Simulation summary

Compound & Space group & System & Theory & Calculated VBM–CBM gap [eV] & observed \\
\hline
B19 VPt & - & (001) slab, 14.2 Å thin film & rev-vdW-DF2 & 0.00 & - \\
MnFeAs & P-62m, no. 189 & (10-10) slab, 10.7 Å thin film & HSE06 & 0.00 & - \\
Nb4W5 & I4/mmm & (100) surface, 4.8 Å film & HISS & 0.00 & - \\
B4CO4 & I-4, no. 82 & (110) slab, 8.1 Å thin film & HSE06 & 5.64 & - \\
Zn4SSeTe2 & Amm2, no. 38 & - & HSE06 & 1.93 & - \\
CoNi2Te2 & Ibam, no. 72 & (010) slab, 20.7 Å thin film & HISS & 0.00 & - \\
Pb2SSe & I41/amd & (110) surface, 10.6 Å film & HSE06 & 0.48 & bulk PbS0.5Se0.5 (alloy, Fm-3m): band gap 0.33 eV (300 K) \\
Ca2Cu2PAs & P-6m2 & - & N12-SX & 0.33 & - \\
Na4SnSe4 & P-421c, no. 114 & (001) slab, 14.5 Å thin film & WC & 1.58 & bulk Na4SnSe4 (tetragonal): band gap 2.17 eV (single crystal) \\
In2AlPAs2 & P-3m1, no. 164 & - & HSE06 & 0.00 & - \\
Sr2SnSbP & Cm & - & HSE06 & 0.59 & - \\
MgAg2TiS4 & I-4, no. 82 & (100) slab, 14.1 Å thin film & LDA & 1.08 & - \\